| formula | space group | system | expt. | functional | remark | result |
|---|---|---|---|---|---|---|
| AlInGaBAs4 | Pm, #6 | at 1.5 gigapascals | - | DD-r2SCANH | - | calculated lowest direct bandgap 1.092 eV |
| GaB3Sb2As2 | Cm, #8 | uniaxial [010] strain of +2%, laterally clamped | - | WC | doubtful: the gap is so narrow that the bands may be crossed or inverted | calculated lowest direct bandgap 0.161 eV |
| MgBeGe2P4 | I-4, #82 | (110) in-plane biaxial strain of +2% | - | HSE06 | - | calculated lowest direct bandgap 1.866 eV; strain-induced change in total energy 8.295 meV/atom; mean in-plane stress σ∥ (positive = tensile) 3.317 GPa |
| CSi7 | I-42m, #121 | - | - | GFN1-xTB (tight binding) | - | calculated lowest direct bandgap 0.565 eV |
| CsBaP | P4/nmm, #129 | - | - | DD-r2SCANH | - | calculated lowest direct bandgap 2.050 eV |
| Ga2BN2P | Imm2 | -1% uniaxial strain along [001] | - | HSEsol | - | calculated lowest direct bandgap 2.357 eV |
| Br2ICl | C2/m | +3% biaxial strain in the (001) plane | - | HSE06+D3 | - | calculated lowest direct bandgap 2.287 eV; strain-induced change in total energy 2.371 meV/atom; mean in-plane stress σ∥ (positive = tensile) 0.357 GPa |
| ordered Sn0.8Ge0.2Te | I4, #79 | - | - | HSE06 | - | calculated lowest direct bandgap 0.725 eV; orientationally averaged effective hole mass (harmonic average) 0.111 m_0 |
| GeAlSbSe | P3m1 | - | - | B3PW91 | - | calculated lowest direct bandgap 1.711 eV |
| BeMg3S3Se | R3m | - | - | HSE06 | - | calculated lowest direct bandgap 3.709 eV |
| YLu3S8 | P1, #1 | - | - | HSE06 | - | calculated lowest direct bandgap 3.068 eV |
| BaHfBi2O8 | C2/m, #12 | - | - | HSE06 | - | calculated lowest direct bandgap 1.995 eV |
| SeOF2 | P2_1/m, #11 | - | - | vdW-DF3-opt2 | - | calculated lowest direct bandgap 3.901 eV |
| BeCu2SiS4 | I-42m, #121 | - | - | LDA (VWN) | - | calculated lowest direct bandgap 1.541 eV |
| CuAu-type In0.5Ga0.5As | - | uniaxial strain ε = +2% along [001] | unstrained In0.5Ga0.5As (alloy, F-43m): band gap = 0.75 eV | r2SCAN | - | calculated lowest direct bandgap 0.197 eV |
| rhombohedral BN | - | at 4.5 gigapascals | BN (hexagonal (layered), P63/mmc): smallest direct gap = 6.42 eV (film, 300 K, photocurrent excitation spectroscopy) | HSE06 | - | calculated lowest direct bandgap 6.169 eV |
| PtPbF6 | R-3, #148 | - | - | HSE06 | - | calculated lowest direct bandgap 4.491 eV; orientationally averaged effective hole mass (harmonic average) 2.756 m_0 |
| CuAuCdGeS3Te | P1, #1 | at 4 gigapascals | - | optB88-vdW | - | calculated lowest direct bandgap 0.339 eV |
| Au2Ga2Se3Te | C2 | - | - | rev-vdW-DF2 | doubtful: the gap is so narrow that the bands may be crossed or inverted | calculated lowest direct bandgap 0.136 eV |
| anhydrite (CaSO4) | Cmcm, #63 | uniaxial strain ε = -0.8% along [100] | - | LC-ωPBE | - | calculated lowest direct bandgap 14.42 eV |
| Cu4Zn2SiGeS8 | Pm | on the lattice of Cu4Cd2SiGeS8 | - | HSE06 | - | calculated lowest direct bandgap 1.871 eV |
| ordered OsSi0.75Ge0.25 | R3, #146 | lattice parameters set to V4Si3Ge values | - | HSE06 | - | calculated lowest direct bandgap 1.169 eV |
| Ga2AlAs3 | P3m1, #156 | at 4 gigapascals | - | HSE12s | - | calculated lowest direct bandgap 2.154 eV |
| SrCO3 | R3m, #160 | - | - | PBEsol | - | calculated lowest direct bandgap 4.597 eV |